{"compound": "IrPS", "space_group": "Pmn21, #31", "method": "r2SCAN+rVV10", "remark": "doubtful: it includes the strain energy of another functional's geometry", "formation energy [eV/atom]": -0.88}
{"compound": "Al4P2AsSb", "space_group": "Pmm2", "method": "PBE+D3", "formation energy [eV/atom]": -0.46}
{"compound": "monoclinic HfO2", "space_group": "P21/c, #14", "method": "DFT (PBE)", "formation energy [eV/atom]": -3.57, "expt.": "formation enthalpy -1145 kJ/mol, or -3.955 eV/atom (298 K, Barin thermochemical tables)"}
{"compound": "TaSbMo2O11", "space_group": "R3m, #160", "method": "r2SCAN+rVV10", "remark": "doubtful: it includes the strain energy of another functional's geometry", "formation energy [eV/atom]": -2.22}
{"compound": "ordered Sc0.5Ga0.5N", "space_group": "R-3m, #166", "method": "SevenNet-l3i5 (machine-learned potential)", "formation energy [eV/atom]": -0.97}
{"compound": "Zr3S", "space_group": "R-3c, #167", "method": "MACE-MPA-0 (machine-learned potential)", "formation energy [eV/atom]": -0.74}
{"compound": "ordered Mo0.625W0.375", "space_group": "Im-3m, #229", "method": "r2SCAN+rVV10", "remark": "doubtful: it includes the strain energy of another functional's geometry", "formation energy [eV/atom]": 0.01}
{"compound": "In3B2As2Sb3", "space_group": "R3m, #160", "method": "DFT (PBE)", "formation energy [eV/atom]": 0.43}
{"compound": "Li7BiO6", "space_group": "R3", "method": "DFT (PBE)", "remark": "doubtful: it includes the strain energy of another functional's geometry", "formation energy [eV/atom]": -1.65}
{"compound": "PbSn4S5", "space_group": "I4/mmm, #139", "method": "revPBE", "remark": "doubtful: it includes the strain energy of another functional's geometry", "formation energy [eV/atom]": -0.37}
{"compound": "ordered ZnS0.5Se0.5", "space_group": "P3m1, #156", "system": "P3m1 ordering, 25% unlike pairs", "method": "PET-OMat-S (machine-learned potential)", "formation energy [eV/atom]": -0.75}
{"compound": "Na2Mg3Te4", "space_group": "P-43m, #215", "method": "r2SCAN+rVV10", "formation energy [eV/atom]": -0.98}
{"compound": "δ′-NbN", "space_group": "P63/mmc", "method": "DFT (PBE)", "formation energy [eV/atom]": -1.15, "expt.": "NbN (phase not stated): formation enthalpy -236.4 kJ/mol (298.15 K)"}
{"compound": "Mg2SmNd", "space_group": "Fm-3m, #225", "method": "PET-OMat-S (machine-learned potential)", "formation energy [eV/atom]": -0.11}
{"compound": "ellisite (Tl3AsS3)", "method": "DFT (PBE)", "remark": "doubtful: it includes the strain energy of another functional's geometry", "formation energy [eV/atom]": -0.30}
{"compound": "Re3MoO12", "space_group": "Im-3m, #229", "method": "DFT (PBE)", "remark": "doubtful: it includes the strain energy of another functional's geometry", "formation energy [eV/atom]": -1.80}
{"compound": "Co6PbSb", "space_group": "P4/mmm", "method": "vdW-DF2", "remark": "doubtful: it includes the strain energy of another functional's geometry", "formation energy [eV/atom]": 0.66}
{"compound": "ordered Sr0.5Ca0.5TiO3", "space_group": "Cmmm, #65", "method": "r2SCAN+D3(BJ)-ATM", "formation energy [eV/atom]": -3.47}
{"compound": "PbRuO3", "space_group": "I4/mcm", "method": "DFT (PBEsol)", "formation energy [eV/atom]": -1.03}
{"compound": "HgSnNAs", "space_group": "R3m, #160", "method": "PET-OMAD-S (machine-learned potential)", "formation energy [eV/atom]": 0.43}
{"compound": "Pb6C5Ge", "space_group": "P3m1, #156", "method": "r2SCAN+rVV10", "remark": "doubtful: it includes the strain energy of another functional's geometry", "formation energy [eV/atom]": 1.29}
{"compound": "Li2Co3BiO8", "space_group": "R-3m, #166", "method": "DFT (PBE)", "remark": "doubtful: it includes the strain energy of another functional's geometry", "formation energy [eV/atom]": -1.25}
{"compound": "Cr6RuRhN2", "space_group": "P4/mmm", "method": "DFT (PBEsol)", "remark": "doubtful: it includes the strain energy of another functional's geometry", "formation energy [eV/atom]": -0.29}
{"compound": "ScGe2SbTe5", "space_group": "P3m1", "method": "vdW-DF", "formation energy [eV/atom]": -0.43}
{"compound": "LiRhCuBi", "space_group": "F-43m", "method": "DFT (PBEsol)", "formation energy [eV/atom]": -0.07}
{"compound": "zincblende GaSb", "method": "DFT (PBEsol)", "formation energy [eV/atom]": -0.12, "expt.": "formation enthalpy -41.8 kJ/mol, or -0.217 eV/atom (298 K)"}
{"compound": "TaSe4", "space_group": "P4/mcc, #124", "method": "WC", "formation energy [eV/atom]": -0.54}
{"compound": "Zn2GaSc3O8", "space_group": "R-3m", "method": "DFT (PBEsol)", "formation energy [eV/atom]": -2.70}
{"compound": "K3In3Bi2", "space_group": "P-6m2, #187", "method": "MACE-MPA-0 (machine-learned potential)", "formation energy [eV/atom]": -0.11}
{"compound": "ordered In0.25Ga0.5Al0.25Sb", "space_group": "Cm, #8", "method": "r2SCAN meta-GGA", "formation energy [eV/atom]": -0.21}
{"compound": "CsCl-type CuZr", "method": "DFT (PBEsol)", "formation energy [eV/atom]": -0.11}
{"compound": "InGaAlP3", "space_group": "C222", "method": "DFT-LDA", "remark": "doubtful: it includes the strain energy of another functional's geometry", "formation energy [eV/atom]": -0.39}